Calculated properties

Formula	Symmetry	Method	Calculated E_g [eV]	measured
TiGe2F8	C2/m, #12	HSE06	3.82	-
MgGeP2	P-4m2, #115	HSE06	1.03	MgGeP2 (sphalerite, F-43m): band gap = 2.0 eV
Hf4Ti2C3S3	C2/c	r2SCAN	0.00	-
Ni12Hf3Sc	P4/mmm, #123	r2SCAN	0.00	-
Ir7Rh2Y3	R-3m, #166	HSE06	0.00	-
Zn2Sr2AsP2	C2/m, #12	HSE06	0.64	-
La3ZnGa2	P4/mmm	r2SCAN	0.00	-
ScI2Cl	C2/m, #12	HSE06	3.07	-
La3PO3	C2/m	r2SCAN	1.45	-
CaTiP2O8	C2/c, #15	HSE06	4.40	-
SbF3	Imm2, #44	r2SCAN+rVV10	5.69	SbF3 (Ama2): optical gap = 4.3 eV (UV-vis-NIR absorption edge)
Ti3In2S8	C2/m, #12	r2SCAN	0.00	-
Ga10NiY3	Pmmm, #47	r2SCAN	0.00	-
MgGa4O7	C2/c	HSE06	4.51	-
PdSe2S4Br2	P-1	HSE06	2.11	-
KBePO4	Pna21	HSE06	7.21	-
KCsIBr	R3m, #160	HSE06	4.91	-
PaLiSb2S6	R3, #146	r2SCAN+rVV10	1.64	-
Ag2TeSe	Cm, #8	HSE06	0.00	-
PuAgLi2Cl6	R3, #146	r2SCAN	1.12	-
PbNa3Cs3Br8	R-3m, #166	r2SCAN+rVV10	3.91	-
AgSb3Te4	I4/mmm, #139	HSE06	0.00	-
IrLiNa2H6	P-3m1, #164	HSE06	4.58	-
VMgB14	Imma, #74	HSE06	0.00	-